Calculated properties

Calculations on S6SnTiZr (P3m1) (+2% uniaxial strain along [11-20]) with HSE06+D3(BJ) yield a calculated electronic band gap of 1.03 eV.
With HSE06 hybrid DFT, we obtain for wurtzite CdTe (P6_3mc) (+0.5% uniaxial strain along [0001]) a calculated electronic band gap of 1.52 eV. As measured, CdTe (P63mc) has a band gap of 1.47 eV (film, UV-Vis absorption).
With HSE06 hybrid DFT, we obtain for LiAl2 (Fm-3m) a calculated electronic band gap of 0.00 eV.
With HISS, we obtain for CoFeSb (P4/nmm) a calculated electronic band gap of 0.00 eV.